DFT results

Within r2SCANh, ordered Cd0.0625Zn0.9375O (space group Cm, No. 8) is found to have a calculated E_gap of 2.01 eV.
In the lab, Mg0.5Zn0.5O (alloy, P63mc) shows a band gap of 4.5 eV (film). ordered Mg0.5Zn0.5O (space group P3m1, No. 156) (start: r²SCAN) was studied in GW (G₀W₀@r2SCAN), where its calculated E_gap equals 4.28 eV.
Within evGW0, Ag2CdSiSe3S (space group Cm, No. 8) is found to have a calculated E_gap of 1.80 eV.
Ni2V4O9 (space group Cc) was studied in HSE06, where its calculated E_gap equals 1.11 eV.